| Compound | Space group | Case | expt. | Functional | Remark | Result |
|---|---|---|---|---|---|---|
| cubic Lu3Fe5O12 | #230 | - | - | r2SCAN+U | - | formation enthalpy -2.54 eV per atom |
| trigonal ordered Na0.5Li0.5Hf0.5Zr1.5N3 | #151 | - | - | PBEsol | - | E_b (hydrogenic donor) 0.2 meV; hydrogenic donor radius 202.3 Å; static dielectric constant for point-charge screening 168.6 |
| cubic Sc5Se2S6(210) slab | #212 | - | - | r2SCAN+rVV10 | perhaps lowered by a distortion | γ_surf 0.61 J/m² |
| monoclinic Ru2Ir2Si3As(100) slab | #14 | - | - | r2SCAN | on (100), O next to Ru, H to As | dissociative adsorption barrier of gas-phase H2O (r2SCAN) 0.64 eV; r2SCAN H2O* dissociation barrier 1.16 eV; transition-state (TS) energy for H2O splitting at the r2SCAN level 0.64 eV; r2SCAN dissociative adsorption energy of H2O (adjacent fragments) 0.47 eV |
| TlPbSbO6 | P312 | - | - | r2SCAN | - | G-modulus 48 GPa; tensile modulus 128 GPa |
| trigonal Cd17Te2 | #150 | - | - | a learned potential, on slabs that it relaxed and DFT didn't | - | average surface energy of the equilibrium crystal shape from slabs relaxed with a machine-learned potential rather than DFT 0.38 J/m²; relative area of the predominant {hkl} family on the equilibrium crystal shape (ECS), from MLIP-optimized slabs without DFT reoptimization 55 %; Wulff shape flatness (MLIP-relaxed slabs, no DFT relaxation) 2.59; elongation of the equilibrium crystal shape from slabs relaxed with a machine-learned potential rather than DFT 1; sphericity of the equilibrium crystal shape from slabs relaxed with a machine-learning potential rather than DFT 0.78 |
| orthorhombic CsKAgPO4 | #62 | - | - | r2SCAN | - | G-modulus 13 GPa; tensile modulus 34 GPa |
| monoclinic CoPtGe2 | #11 | - | - | r2SCAN | - | formation enthalpy -0.31 eV per atom |
| orthorhombic Cs2SrF4 | #64 | - | - | r2SCAN+rVV10 | - | B_0 36 GPa |
| orthorhombic ZnP2 | #33 | - | ZnP2 (P41212): bulk modulus = 63.6 GPa (single crystal, ultrasonic velocities) | r2SCAN+rVV10 | - | B_0 80 GPa |
| orthorhombic Si2ON2 | #36 | - | shear modulus = 92 GPa (ceramic, hot-pressed), Young's modulus = 216.5 GPa (polycrystal, 100% dense, ultrasonic pulse-echo overlap and resonance) | r2SCAN | - | G-modulus 102 GPa; tensile modulus 244 GPa |
| RbHf4N5 | R-3m | - | - | r2SCAN | - | Wulff shape elongation 1 |
| V3ReFeSb | Amm2 | - | - | r2SCAN | - | net spin moment 0.09 μB per atom |
| In2SbAs | I-42d | (110) surface | - | r2SCAN+rVV10 | - | ionization potential (IP) 4.93 eV |
| NaZn2Ta2F15 | R-3c | - | - | r2SCAN | - | net spin moment 0.00 μB per atom |
| cubic Gd3ZnO | #221 | - | - | r2SCAN+rVV10 | - | G-modulus 50 GPa; tensile modulus 125 GPa |
| tetragonal TiNbV2O9F | #85 | - | - | r2SCAN+U+rVV10 | - | ρ 3.89 g/cm³; formation energy ΔE_cp relative to the most competing phases -5 meV per atom |
| tetragonal KNi2P4 | #139 | - | - | PBEsol | - | net spin moment 0.00 μB per atom |
| rhombohedral K2Pt8Zn | #166 | - | - | r2SCAN | - | cell volume per atom 17.6 Å³/atom |
| hexagonal CsBiTe2(20-21) slab | #194 | - | - | r2SCAN+rVV10 | - | γ_surf 0.36 J/m² |
| orthorhombic Sr2Fe2O5 | #46 | - | - | r2SCAN | - | net spin moment 0.00 μB per atom |
| BeSnF4 | P3 | - | - | r2SCAN+rVV10 | - | cell volume per atom 14.4 Å³/atom |
| Cu2CdSiS4 | Pmn21 | - | - | r2SCAN | - | formation enthalpy -0.64 eV per atom |
| tetragonal FeAl(110) slab | #123 | - | - | r2SCAN | - | γ_surf 1.80 J/m² |
| monoclinic NaYHf8C2N8 | #10 | - | - | PBEsol | - | B_0 229 GPa |
| orthorhombic CsHf4Si6Te2 | #65 | - | - | r2SCAN+rVV10 | - | B_0 86 GPa |
| AlIrTa2O8 | Cmm2 | - | - | HSE06 | - | net spin moment 0.00 μB per atom |
| tetragonal InTaO4 | #109 | - | - | r2SCANh | - | computed lowest direct bandgap 4.21 eV; ρ 8.15 g/cm³ |
| bixbyite-type Zr2ON2 | #73 | - | - | HSE06 | - | cell volume per atom 12.9 Å³/atom |
| tetragonal KTl3In4Te8(110) slab | #89 | - | - | r2SCAN+rVV10 | - | γ_surf 0.35 J/m² |
| tetragonal LiMg2Al5Te10 | #82 | - | - | r2SCAN+rVV10 | - | G-modulus 16 GPa; tensile modulus 41 GPa |
| tetragonal BaMoO3 | #123 | - | BaMoO3 (cubic perovskite, Pm-3m): shear modulus = 94 GPa | r2SCAN+U | - | G-modulus 97 GPa; tensile modulus 244 GPa |